Q: What does WC give for ScPt2In (space group No. 194)?
A: The near-Fermi-level density of states (DOS, window half-width ≈ 0.2 eV) is 0.602 states/eV per atom.

Task: estimate the rVV10 result for CaYTiPt2 (space group I-4m2).
Answer: near-Fermi-level density of states (DOS, window half-width ≈ 0.2 eV) 0.843 states/eV per atom

Task: estimate the DFT-PBEsol result for SnGe2 (space group No. 141).
Answer: near-Fermi-level density of states (DOS, window half-width ≈ 0.2 eV) 0.085 states/eV per atom

Task: estimate the hybrid DFT (HSE06) result for CaScCu2Si2 (space group No. 164).
Answer: near-Fermi-level density of states (DOS, window half-width ≈ 0.2 eV) 0.339 states/eV per atom, G_VRH 52.36 GPa, isotropic Young's modulus in the Voigt–Reuss–Hill (VRH) scheme 128.6 GPa, C11 195.1 GPa, C12 38.73 GPa and C13 46.99 GPa

Q: What does r²SCAN-L give for Zr3B4 (space group No. 71)?
A: The near-Fermi-level density of states (DOS, window half-width ≈ 0.2 eV) is 0.459 states/eV per atom.

Q: What does DFT (LDA) give for Hg4SiGe3 (space group R3m)?
A: The near-Fermi-level density of states (DOS, window half-width ≈ 0.2 eV) is 0.413 states/eV per atom.

Q: What does hybrid DFT (HSE06) give for V3Mo3Pd2 (space group No. 155)?
A: The near-Fermi-level density of states (DOS, window half-width ≈ 0.2 eV) is 0.774 states/eV per atom.

Q: What does DFT (r2SCAN) give for CuSiAsTe (space group No. 160)?
A: The near-Fermi-level density of states (DOS, window half-width ≈ 0.2 eV) is 0.248 states/eV per atom and the mean Fermi speed is 3.952 10⁵ m/s.

Q: What does LDA (VWN) give for TiRh2 (space group No. 65)?
A: The near-Fermi-level density of states (DOS, window half-width ≈ 0.2 eV) is 0.709 states/eV per atom.

Task: estimate the DFT (LDA) result for Hf4CN3 (space group No. 47).
Answer: near-Fermi-level density of states (DOS, window half-width ≈ 0.2 eV) 0.282 states/eV per atom

Q: What does MS-PBEl give for MgSc2Pd3 (space group No. 123) (P = 2.5 GPa) (remark: doubtful)?
A: The near-Fermi-level density of states (DOS, window half-width ≈ 0.2 eV) is 0.461 states/eV per atom.

Q: What does DFT (r2SCAN) give for hexagonal MnCoGe (+0.8% (10-10) biaxial strain)?
A: The near-Fermi-level density of states (DOS, window half-width ≈ 0.2 eV) is 0.385 states/eV per atom, the spin polarization ratio near the Fermi energy is -0.27 %, the largest local spin magnetic moment μ_spin is 3.681 Bohr magnetons, the elastic strain energy is 1.200 meV atom⁻¹ and the average in-plane normal stress (+ tensile, − compressive) is 1.912 GPa.
As measured, MnCoGe (hexagonal Ni2In-type, P63/mmc) has an ordered moment of 2.4 μB (for Mn, NMR).

Task: estimate the AM05 result for YCoIn5 (space group No. 123).
Answer: near-Fermi-level density of states (DOS, window half-width ≈ 0.2 eV) 0.351 states/eV per atom

Task: estimate the DFT-PBEsol result for TiAuZnGa (space group No. 47).
Answer: near-Fermi-level density of states (DOS, window half-width ≈ 0.2 eV) 0.554 states/eV per atom, mean Fermi speed 4.433 10⁵ m/s, G_VRH 57.12 GPa, isotropic Young's modulus in the Voigt–Reuss–Hill (VRH) scheme 150.2 GPa, Poisson's ratio νH in the Hill approximation 0.314 and polycrystalline longitudinal elastic wave velocity vl 4.530 km s⁻¹

Q: What does optB88-vdW give for MgRhZn (space group No. 189)?
A: The near-Fermi-level density of states (DOS, window half-width ≈ 0.2 eV) is 0.353 states/eV per atom.

Q: What does DFT (r2SCAN) give for hafnium indium carbide (Hf2InC) (space group No. 160)?
A: The near-Fermi-level density of states (DOS, window half-width ≈ 0.2 eV) is 0.227 states/eV per atom and the mean Fermi speed is 6.647 10⁵ m/s.

Task: estimate the hybrid DFT (HSE06) result for Ti2NbSn (space group Ama2).
Answer: near-Fermi-level density of states (DOS, window half-width ≈ 0.2 eV) 1.021 states/eV per atom

Q: What does DFT-PBEsol give for MgRh5 (space group No. 155) (+1.2% (0001) biaxial strain)?
A: The near-Fermi-level density of states (DOS, window half-width ≈ 0.2 eV) is 1.446 states/eV per atom, the elastic strain energy is 5.051 meV atom⁻¹ and the average in-plane normal stress (+ tensile, − compressive) is 4.607 GPa.

Task: estimate the r²SCAN+D3(BJ)-ATM result for TaWMo2As4 (space group No. 25) (using the TaWMo2P4 cell parameters).
Answer: near-Fermi-level density of states (DOS, window half-width ≈ 0.2 eV) 0.421 states/eV per atom

Task: estimate the WC result for LaPd2Al (space group No. 59) (remark: doubtful).
Answer: near-Fermi-level density of states (DOS, window half-width ≈ 0.2 eV) 0.530 states/eV per atom

Q: What does r²SCAN+D3(BJ)-ATM+SOC give for MgScCu2Ga2 (space group No. 164)?
A: The near-Fermi-level density of states (DOS, window half-width ≈ 0.2 eV) is 0.397 states/eV per atom.

Task: estimate the hybrid DFT (HSE06) result for TiMo2 (space group No. 65).
Answer: near-Fermi-level density of states (DOS, window half-width ≈ 0.2 eV) 0.934 states/eV per atom

Task: estimate the hybrid DFT (HSE06) result for TiTaGaC (space group No. 164) (biaxially strained by +3% in the (0001) plane, cell otherwise fixed).
Answer: near-Fermi-level density of states (DOS, window half-width ≈ 0.2 eV) 0.271 states/eV per atom, elastic strain energy 33.33 meV atom⁻¹ and average in-plane normal stress (+ tensile, − compressive) 11.81 GPa

Task: estimate the LDA (VWN) result for TiAl3-type VPd3 (+2% (001) biaxial strain).
Answer: near-Fermi-level density of states (DOS, window half-width ≈ 0.2 eV) 0.903 states/eV per atom, mean Fermi speed 2.688 10⁵ m/s, spin polarization ratio near the Fermi energy 14.44 % and largest local spin magnetic moment μ_spin 0.222 Bohr magnetons

Task: estimate the MS-B86bl result for Zr2AlN (space group No. 166) (using the Ti2AlN cell parameters).
Answer: near-Fermi-level density of states (DOS, window half-width ≈ 0.2 eV) 0.291 states/eV per atom and mean Fermi speed 5.343 10⁵ m/s

Q: What does r²SCAN+SOC give for HfRu2B2 (space group No. 139) (P = 4 GPa)?
A: The near-Fermi-level density of states (DOS, window half-width ≈ 0.2 eV) is 0.572 states/eV per atom.

Q: What does TPSS give for Sr2AgCd (space group Amm2)?
A: The near-Fermi-level density of states (DOS, window half-width ≈ 0.2 eV) is 0.701 states/eV per atom and the mean Fermi speed is 4.398 10⁵ m/s.

Q: What does PBEsol+SOC give for FePd7 (space group No. 225)?
A: The near-Fermi-level density of states (DOS, window half-width ≈ 0.2 eV) is 1.367 states/eV per atom, the largest local spin magnetic moment μ_spin is 3.323 Bohr magnetons and the magnitude of the largest atomic orbital magnetic moment is 0.080 Bohr magnetons.

Task: estimate the OFR2 result for RuZnGaAl (space group No. 216).
Answer: near-Fermi-level density of states (DOS, window half-width ≈ 0.2 eV) 0.509 states/eV per atom and mean Fermi speed 5.714 10⁵ m/s

Task: estimate the WC result for Ta8Al (space group I4/mmm) (+1% biaxial strain in the (001) plane).
Answer: near-Fermi-level density of states (DOS, window half-width ≈ 0.2 eV) 1.079 states/eV per atom

Task: estimate the DFT-PBEsol result for TiSiCSn (space group R3m).
Answer: near-Fermi-level density of states (DOS, window half-width ≈ 0.2 eV) 0.868 states/eV per atom, mean Fermi speed 2.056 10⁵ m/s, spin polarization ratio near the Fermi energy 1.88 % and largest local spin magnetic moment μ_spin 0.354 Bohr magnetons

Q: What does OFR2 give for Lu2AsBi (space group No. 166) (+1.2% (0001) biaxial strain)?
A: The near-Fermi-level density of states (DOS, window half-width ≈ 0.2 eV) is 0.147 states/eV per atom, the elastic strain energy is 3.615 meV atom⁻¹ and the average in-plane normal stress (+ tensile, − compressive) is 1.490 GPa.